First-principles data

We ran r2SCAN on rhombohedral Ni3Cu3Sn2 [R-3m, No. 166] (remark: doubtful: it includes the strain energy of another functional's geometry) and found that its formation energy is -0.03 eV per atom.

When Rb6Ir3CoO12 [R-3] is calculated with r2SCAN, the calculated gap between filled and empty bands at the mesh's k-points, which can be wider than the band gap (0 if under 0.1 eV) is 0.62 eV.

When rhombohedral Ge3Si3N8 [R3, No. 146] (+2.25% (0001) biaxial strain, out-of-plane dimension fixed) is calculated with PBE, the calculated smallest direct gap is 2.301 eV.

When Ti3AlC2 [P63/mmc] is calculated with r2SCAN, the formation energy is -0.92 eV per atom.

When tetragonal Pb2ZrSnO6 [P4mm, No. 99] is calculated with PBE, the hole mass (harmonic mean over directions) is 1.097 m_e.

We ran HSE06@PBE on ZnAlPS [R3m] (on the lattice of ZnGaPS) and found that its calculated smallest direct gap is 3.012 eV.

We ran PBE on rhombohedral Sc3PSe7 [R3m, No. 160] (pressure: 4 GPa) and found that its volume is 23.8 Å³ per atom.

When cubic La2CoSnO6 [Fm-3m, No. 225] (pressure: 10 GPa) is calculated with PET-OMat-S (machine-learned potential), the volume is 12.1 Å³ per atom.

We ran GFN1-xTB (tight binding) on GaAl3As4 [Pm] (+2.25% shear strain between [001] and [100]) and found that its energy relative to the unstrained cell is 0.801 meV/atom and its shear stress is 0.513 GPa.

We ran PBE+SOC on rhombohedral MgCdS2 [R-3m, No. 166] (remark: doubtful) and found that its hole mass (harmonic mean over directions) is 0.976 m_e.

When orthorhombic NaBiS2 [Fdd2, No. 43] is calculated with PBE, the formation energy is -0.73 eV per atom.

We ran PBE on MgCr4O8 [F-43m] (+1% biaxial strain in the (001) plane, other dimensions held) and found that its magnetic moment is 0.77 μB per atom.

When orthorhombic Li2NiAs2O7 [Imma, No. 74] is calculated with r2SCAN, the largest spin moment on one atom is 1.680 μB.

When tetragonal GeO2 ([100] axis strained by +1.6%, remaining dimensions unchanged) is calculated with LDA, the calculated smallest direct gap is 1.817 eV. Experiment gives unstrained GeO2 (rutile, P42/mnm) a band gap of 4.6 eV (single crystal, spectroscopic ellipsometry).

We ran HSE06@PBE on a sheet of HfS2 (-1.5% biaxial strain in its plane) and found that its electron affinity is 4.78 eV.

When cubic CuCr2S4 [Fd-3m, No. 227] (I41/amd starting geometry) is calculated with PBEsol, the calculated band gap is 0.00 eV. When it is measured, the band gap is 0 eV (spinel, metallic, no gap).

We ran AM05 on tetragonal Sr2TiMnO6 [P4/mmm, No. 123] (at the lattice parameters of Ca2TiMnO6) and found that its largest spin moment on one atom is 2.426 μB.

When rhombohedral MnCdTe2 [R3m, No. 160] (at the lattice parameters of MnHgTe2) is calculated with LDA, the magnetic moment is 1.25 μB per atom.

We ran PBEsol+D3 on AuAlSe2 [P63/mmc] (remark: without LO-TO splitting) and found that its highest zone-center phonon is 414 cm⁻¹.

When Pb2SSe [R-3m] (at 1 GPa) is calculated with PBEsol, the lowest optical phonon at the zone centre (negative if imaginary) is 56.66 cm⁻¹.

We ran LAK on LaMnO3 [Pm-3m] and found that its calculated band gap is 0.00 eV. In experiments on LaMnO3 (Pnma), the band gap is 1.1 eV (approximate, p-type).

When Be3CdS2Te2 [R3m] is calculated with PBE, the lowest optical phonon at the zone centre (negative if imaginary) is 46.74 cm⁻¹ and the mean electronic relative permittivity is 6.665.

When chalcopyrite CuGaSe2 [I-42d, No. 122] (pressure: 4 GPa) is calculated with SevenNet-l3i5 (machine-learned potential) (remark: without LO-TO splitting), the highest zone-center phonon is 254 cm⁻¹. Experiment gives CuGaSe2 (I-42d) at ambient pressure a highest zone-centre phonon of 257 cm⁻¹ (polarised infrared reflectivity).

We ran PET-MAD-S 1.6 (machine-learned potential) on rhombohedral Cu3AsS3 [R3c, No. 161] and found that its shear modulus (Hill average) is 19.97 GPa, its Young's modulus (Hill average) is 52.40 GPa, its elastic constant C11 is 85.04 GPa, its elastic constant C12 is 36.34 GPa, its elastic constant C13 is 33.49 GPa and its elastic constant C33 is 53.73 GPa.

We ran MACE-MPA-0 (machine-learned potential) on α-Ga2O3 [R-3c, No. 167] (-0.75% uniaxial strain parallel to [1-100]) and found that its energy relative to the unstrained cell is 0.444 meV/atom and its uniaxial stress, positive in tension is -1.913 GPa.

We ran Stillinger-Weber (force field) on orthorhombic Hg4Se3Te [Pmm2, No. 25] and found that its bulk modulus is 49 GPa.

We ran WC on SnGe2Si3N8 [C2] (-1% biaxial strain in the (001) plane) and found that its electron effective mass is 0.34 electron masses.

When PtFeCo3Ni3 [P4mm] (-0.5% biaxial strain in the (001) plane) is calculated with EAM (force field), the energy relative to the unstrained cell is 0.226 meV/atom and the mean in-plane stress, positive in tension is -0.649 GPa.

We ran PBEsol+U on cubic CuReO4 [Fd-3m, No. 227] and found that its volume is 13.6 Å³ per atom.

When cubic AlPb2PS6 [Fm-3m, No. 225] is calculated with PET-MAD-S 1.6 (machine-learned potential), the lowest optical phonon at the zone centre (negative if imaginary) is -165.3 cm⁻¹.

We ran BLYP on tetragonal WO3 [P4/nmm, No. 129] and found that its volume is 14.8 Å³ per atom. When it is measured, the volume is 13.83 Å³/atom (diffraction).

When alpha-cristobalite SiO2 is calculated with vdW-DF, the volume is 13.4 Å³ per atom. When it is measured, the volume is 14.11 Å³/atom (10 K, diffraction).